First-principles data

crystal	space group	system	functional	remark	result	measured
ordered MoS1.5Se0.5	P-6m2, #187	Sb_Se, on 1 of 6 sublattice sites	rev-vdW-DF2	-	lattice constant a 3.193 Å; lattice constant c 25.31 Å; mean distance from the doped site to its 3 nearest neighbours 2.802 Å; change in volume per atom 0.845 %	-
ordered Si0.5Ge0.5	P3m1, #156	Al_Si, on 1 of 18 sublattice sites	PBE	doubtful	substitution energy 0.31 eV	-
RbAuS	-	slab cut parallel to the (100) plane, thickness ≈ 10 Å, In substituted for the outermost Au	PBEsol	-	work function 4.55 eV	-
SnGe	Imm2	(010) surface, 13.1 Å film, hydrogen-capped	PBE	doubtful: the gap is so narrow that the bands may be crossed or inverted	calculated smallest direct gap 0.121 eV	-
InBi	P4/nmm, #129	Zn_In, on 1 of 16 sublattice sites	PBE	-	substitution energy 0.45 eV	-
SnSi13	R3	neutral Si vacancy (site 1 of 5), 42-atom cell	rVV10	doubtful	net spin moment of the cell 0.090 μB	-
epsilon-GaSe	-	2D slab, 4 layers thick	HSE06@PBE	-	ionization potential 5.53 eV	GaSe (P-6m2): ionisation energy 5.4 eV (ultraviolet photoemission in ultrahigh vacuum)
CuInSSe	R3m	neutral S vacancy, 28-atom cell	BLYP	-	calculated widest gap near the Fermi level 0.248 eV; calculated gap between filled and empty levels 0.248 eV	undoped CuInSSe (I-42d): band gap 1.25 eV (powder, diffuse reflectance)
RuNi6Al7	P4/mmm, #123	Fe_Ni (site 1 of 3), x_Fe = 16.7%	LDA (VWN)	-	density of states within about 0.4 eV of the Fermi level 0.511 states/eV per atom	-
In2Ga3AlP6	Pm, #6	-	HSE06@PBE	-	calculated band gap 1.82 eV	-
Fe3Ni3O8	R-3m, #166	-	PBEsol	doubtful	net magnetic moment 0.43 μB per atom	-
RbWN2F	P4/mmm	-	PBE	-	density of states within about 0.4 eV of the Fermi level 0.353 states/eV per atom	-
Ca2HfZrS6	Pmc21	-	r²SCAN	-	hole mass (harmonic mean over directions) 0.661 m_e	-
ferroelectric LiNbO3	R3c	(11-20) surface, 10.1 Å film	LDA	-	electron affinity 4.17 eV	LiNbO3 (R3c): electron affinity 1.5 eV
ordered Ga0.5Al0.5N	P3m1, #156	-	PBE	-	volume 11.2 Å³ per atom	-
PbCl2	-	sheet	HSE06	-	ionization potential 7.95 eV	-